DFT results

We ran vdW-DF-cx on alpha-GeTe (R3m) and found that its bulk modulus B_0 is 55 GPa. Measurements on it find a bulk modulus of 38.7 GPa (rhombohedral, ceramic, 300 K, derived from ultrasonic sound velocities).

We ran PBEsol+D3(BJ) on barium calcium copper oxide (BaCaCu2O4) (Amm2, no. 38) (under 8 GPa) and found that its mean density of states in a window of roughly ±0.2 eV centred on E_F is 0.187 states/eV per atom.

When rubidium vanadium manganese oxide (RbVMnO6) (Imma, no. 74) (+0.75% biaxial strain parallel to (100)) is calculated with LDA, the magnetization M is 0.11 μ_B/atom.

When Al2PAs (R3m, no. 160) is calculated with PET-OMAD-S (machine-learned potential), the min. optical phonon freq. at Γ (imag. as negative) is 79.69 cm^-1.